compound & space group & case & observed & theory & remark & result \\
\hline
SrTa4O11 & P6322, no. 182 & at a pressure of 16 GPa & - & DFT-r2SCAN & - & calculated smallest direct gap 4.409 eV \\
Ag2PbSnO4 & P-6m2, no. 187 & - & - & DFT-HSE06 & - & calculated smallest direct gap 1.180 eV \\
wurtzite beryllium telluride & - & - & BeTe (F-43m): smallest direct gap 4.1 eV (298 K) & DFT-HSE06 & - & calculated smallest direct gap 3.546 eV \\
BAl4As4Sb & I-4m2 & - & - & DFT-HSE06 & - & calculated smallest direct gap 1.056 eV \\
Rb4CdZnSn2 & C2/m, no. 12 & - & - & DFT-HSE06 & - & calculated smallest direct gap 0.853 eV \\
Sr2CaBN3 & P4/mmm, no. 123 & - & - & DFT-PBEsol & - & calculated smallest direct gap 0.841 eV \\
Pb3SrTa2Se9 & P-3m1, no. 164 & - & - & DFT-r2SCAN & - & calculated smallest direct gap 0.514 eV \\
fluorine (F) & Cmce, no. 64 & - & - & MGGAC & - & calculated smallest direct gap 3.993 eV \\
CdHgSSe & R3m, no. 160 & - & - & DFT-HSE06 & - & calculated smallest direct gap 0.652 eV \\
Cd2HgZnS4 & Pm, no. 6 & biaxially strained by -3% in the (001) plane & - & DFT-r2SCAN & - & calculated smallest direct gap 1.162 eV \\
chlorine (Cl) & C2/m, no. 12 & - & - & DD-PBE0 & - & calculated smallest direct gap 4.614 eV \\
CSe2 & Pna21 & - & - & DFT-HSE06 & - & calculated smallest direct gap 3.033 eV \\
Cs2CuIrI6 & Fm-3m, no. 225 & - & - & TASK & - & calculated smallest direct gap 0.372 eV \\
AgCuHgSnTe4 & I-4, no. 82 & +1.5% [100] uniaxial strain & - & PBEsol0 & doubtful: the run may have ended in a false, metastable or unconverged electronic or spin state & calculated smallest direct gap 0.202 eV \\
C12H14Ru & P212121, no. 19 & at a pressure of 4.5 GPa & - & MS1 & - & calculated smallest direct gap 3.318 eV \\
CdAlSbTe & R3m, no. 160 & - & - & MS2 & - & calculated smallest direct gap 1.427 eV \\
beta-vanadium pentoxide & - & +2% [010] uniaxial strain & unstrained V2O5 (Pmmn): smallest direct gap 2.3 eV (powder, diffuse reflectance) & HSE06+D3(BJ) & - & calculated smallest direct gap 3.072 eV \\
MgCu2SiS4 & Pmn21, no. 31 & biaxially strained by +1% in the (001) plane & unstrained MgCu2SiS4 (Pmn21): optical gap 3.2 eV (at an unstated temperature, by diffuse reflectance) & DFT-HSE06 & - & calculated smallest direct gap 3.045 eV \\
RbKC2O2 & Cmcm, no. 63 & +3% [010] uniaxial strain & - & DFT-HSE06 & - & calculated smallest direct gap 3.320 eV; energy relative to the unstrained cell 2.995 meV/atom; uniaxial stress, positive in tension 1.875 GPa \\
ordered Ga0.25Al0.75P & Pmm2, no. 25 & (100)-plane biaxial strain: +1.5%, cell clamped out of plane & - & GW (G₀W₀@r2SCAN) & - & calculated smallest direct gap 2.463 eV \\
B4BiAsSb2 & Amm2, no. 38 & biaxially strained by -0.8% in the (001) plane & - & DFT-PBEsol & - & calculated smallest direct gap 0.482 eV \\
SeO2 & C2/c & - & - & HSE06+D3(BJ) & - & calculated smallest direct gap 4.729 eV \\
C10H9ClN2O & P-1, no. 2 & - & - & CAM-B3LYP & - & calculated smallest direct gap 6.995 eV \\
Ca2TeSe & P4/mmm & - & - & DFT-HSE06 & - & calculated smallest direct gap 0.899 eV \\